{"compound": "PaPt8", "space_group": "I4/mmm", "method": "r2SCAN", "V/N [Å^3/atom]": 16.5}
{"compound": "Rb4La4Ta7ReO28", "space_group": "Cm", "method": "r2SCANh", "V/N [Å^3/atom]": 15.2}
{"compound": "PbSeO4", "space_group": "C2/c", "method": "r2SCAN+rVV10", "V/N [Å^3/atom]": 14.1, "experiment": "PbSeO4 (Pnma): volume = 14.37 Å³/atom (diffraction)"}
{"compound": "KNO3", "space_group": "P4332", "method": "r2SCAN+rVV10", "V/N [Å^3/atom]": 35.9, "experiment": "KNO3 (R3m): volume = 15.04 Å³/atom (123 K, diffraction)"}
{"compound": "Pr3P2", "space_group": "R-3m", "method": "r2SCAN+rVV10", "V/N [Å^3/atom]": 29.8}
{"compound": "As2Te3", "space_group": "R-3c", "system": "non-spin-polarized", "method": "r2SCAN+rVV10", "V/N [Å^3/atom]": 29.4, "experiment": "As2Te3 (C2/m): volume = 28.35 Å³/atom (300 K, diffraction)"}
{"compound": "Ta5B6", "space_group": "Cmmm", "method": "r2SCAN", "V/N [Å^3/atom]": 10.6, "experiment": "volume = 10.61 Å³/atom (diffraction)"}
{"compound": "ZnHfO3", "space_group": "R-3", "method": "r2SCAN", "V/N [Å^3/atom]": 11.5}
{"compound": "β-K2SO4-type Tl2SeO4", "method": "r2SCAN", "V/N [Å^3/atom]": 18.9, "experiment": "volume = 18.84 Å³/atom (291 K, diffraction)"}
{"compound": "Ti6TaPd9", "space_group": "P4mm", "method": "r2SCAN", "V/N [Å^3/atom]": 15.6}
{"compound": "RbWO3", "space_group": "Pm-3m", "method": "r2SCAN+rVV10", "V/N [Å^3/atom]": 12.4}
{"compound": "HgWSe2", "space_group": "P-6m2", "method": "r2SCAN+rVV10", "V/N [Å^3/atom]": 22.5}
{"compound": "Ca7Ta16TeO48", "space_group": "I4/mmm", "method": "r2SCANh", "V/N [Å^3/atom]": 13.0}
{"compound": "LiDyS2", "space_group": "R-3m", "method": "HSE06", "V/N [Å^3/atom]": 20.2}
{"compound": "BiNi4O8", "space_group": "R-3m", "method": "r2SCAN", "V/N [Å^3/atom]": 12.2}
{"compound": "CrSb2O6", "space_group": "C2/c", "method": "r2SCAN+U", "V/N [Å^3/atom]": 11.5}
{"compound": "Ca2Fe2O5", "space_group": "R-3m", "method": "r2SCAN+U", "V/N [Å^3/atom]": 12.7, "experiment": "Ca2Fe2O5 (Pnma): volume = 12.40 Å³/atom (diffraction)"}
{"compound": "Co2IrPd6Pt", "space_group": "P4/mmm", "method": "r2SCAN", "V/N [Å^3/atom]": 14.2}
{"compound": "Mg4In4SiTe12", "space_group": "C2", "method": "r2SCAN+rVV10", "V/N [Å^3/atom]": 34.7}
{"compound": "Nb3S4", "space_group": "P63/m", "method": "r2SCAN", "V/N [Å^3/atom]": 19.5}
{"compound": "CaBi2Mn3O11", "space_group": "Pn-3", "method": "SCAN", "V/N [Å^3/atom]": 10.9}
{"compound": "NiGaS2Cl", "space_group": "Cc", "method": "r2SCAN+rVV10", "V/N [Å^3/atom]": 19.9}
{"compound": "BaCdSiSe4", "space_group": "Fdd2", "method": "r2SCAN+rVV10", "V/N [Å^3/atom]": 29.2}
{"compound": "MgIn2HfSe4", "space_group": "P2/m", "method": "r2SCAN+rVV10", "V/N [Å^3/atom]": 24.9}
{"compound": "RbBaBiF6", "space_group": "P-6", "method": "r2SCAN+U", "V/N [Å^3/atom]": 16.4}
{"compound": "CsNiV3O9", "space_group": "P-6c2", "method": "PBEsol", "V/N [Å^3/atom]": 15.9}
{"compound": "Ta8WN9", "space_group": "R3m", "method": "r2SCAN", "V/N [Å^3/atom]": 10.7}
{"compound": "NaHf4Ta5C8Sb2", "space_group": "R-3m", "method": "r2SCAN", "V/N [Å^3/atom]": 13.8}
{"compound": "Ti3V2Si3", "space_group": "P63/mcm", "method": "r2SCAN", "V/N [Å^3/atom]": 14.3}
{"compound": "Hf2C", "space_group": "Fd-3m", "method": "r2SCAN", "V/N [Å^3/atom]": 16.4}
{"compound": "Nd2(C2H10N2)(SO4)4", "space_group": "P-1", "method": "r2SCAN+D4", "V/N [Å^3/atom]": 10.3, "experiment": "volume = 10.55 Å³/atom (293 K, diffraction)"}
{"compound": "TlPO2F2", "space_group": "Cmcm", "method": "r2SCAN+rVV10", "V/N [Å^3/atom]": 16.2}